First-principles data

Calculations on AlCo2Lu (No. 225) with LDA yield a volume of 13.3 Å³ per atom.
Calculations on PbF3 (R-3) with r2SCAN yield a formation energy of -2.28 eV per atom.
With r2SCAN, we obtain for GaTiRh2 (No. 225) a formation energy of -0.92 eV per atom.
With r2SCAN, we obtain for NaCl-type holmium monoselenide (remark: 4f moments left out) a net magnetic moment of 0.00 μB per atom.
Calculations on rubidium cadmium chloride (No. 123) with r²SCAN+rVV10 yield a volume of 26.5 Å³ per atom. As measured, RbCdCl3 (Pnma) has a volume of 26.90 Å³/atom (diffraction).
Calculations on Nb2CrS4 (No. 9) with r²SCAN+rVV10 (remark: the magnetic order is undecided) yield a net magnetic moment of 0.00 μB per atom.
With r2SCAN, we obtain for sodium manganese trifluoride (No. 146) a largest atomic moment of 4.24 μB, a magnetisation of 0.66 T and a lead of parallel spins over the best other order of -9.4 meV per magnetic atom.
Calculations on LiScGeO4 (Pnma) with r2SCAN yield a volume of 11.3 Å³ per atom.
With r2SCAN, we obtain for In6AuAg2 (No. 139) a formation energy of -0.14 eV per atom.
Calculations on cesium tungstate (No. 62) (non-spin-polarized) with r²SCAN+U yield a density of 5.17 g/cm³.
Calculations on silver chromium diselenide (No. 160) with r2SCAN yield a largest atomic moment of 3.04 μB, a magnetisation of 0.43 T and a lead of parallel spins over the best other order of 16 meV per magnetic atom. When AgCrSe2 (hexagonal delafossite-type, polar R3m) is measured, the saturation moment per atom is 0.7 μB (single crystal, in a saturating field, pulsed-field magnetization). When AgCrSe2 (layered R3m, ordered Ag) is measured, the ordered moment is 2.58 μB (for Cr, 1.5 K, neutron powder diffraction).
Calculations on tetragonal bismuthyl chloride (No. 129) with DD-r²SCANH with spin-orbit coupling yield an excess of the least direct gap over the band gap by DD-r2SCANH of 0.50 eV.
Calculations on WSiB (No. 62) with r2SCAN yield a volume of 11.9 Å³ per atom.
Calculations on AlAuSc (No. 190) with r2SCAN yield a volume of 18.4 Å³ per atom.
With r²SCAN+U+rVV10, we obtain for Lu6CoI12 (R-3) a net magnetic moment of 0.00 μB per atom.
With r2SCAN, we obtain for CoMn2H7 (No. 5) a formation energy of -0.04 eV per atom.
Calculations on boric oxide (No. 4) with r²SCAN+rVV10 yield a shear modulus of 64 GPa and a Young's modulus of 150 GPa. Measurements on B2O3 (amorphous) find a Young's modulus of 17 GPa. Measurements on B2O3 (amorphous, glass) find a shear modulus of 6.7 GPa (ultrasonic).
Calculations on monoclinic wolframite-type CuWO4 (P2/c) with a test of r²SCAN's magnetic order (no splitting calculated) yield a mean altermagnetic splitting in HSE06 of 0.000 eV.
Calculations on Ga2Hf3 (No. 127) with r2SCAN yield a net magnetic moment of 0.11 μB per atom.
With r²SCAN linear response, mean field, we obtain for rubidium ferrite (No. 122) a mean-field Néel temperature by linear response of 1571 K.
Calculations on TiCrSi (P-62m) with r2SCAN yield a largest atomic moment of 1.73 μB, a magnetisation of 0.36 T, a size of the spin polarisation at Fermi level of 60 % and a lead of parallel spins over the best other order of 65 meV per magnetic atom.
With r²SCAN+U, we obtain for LiNi5O5F (P4/mmm) a volume of 9.1 Å³ per atom.
Calculations on MgBaI4 (No. 62) with r²SCAN+rVV10 yield a density of 4.11 g/cm³, an energy above competing phases of 84 meV/atom and a cohesive energy of 3.22 eV/atom.
With r2SCAN, we obtain for cadmium(II) sulfate (No. 121) a bulk modulus of 93 GPa.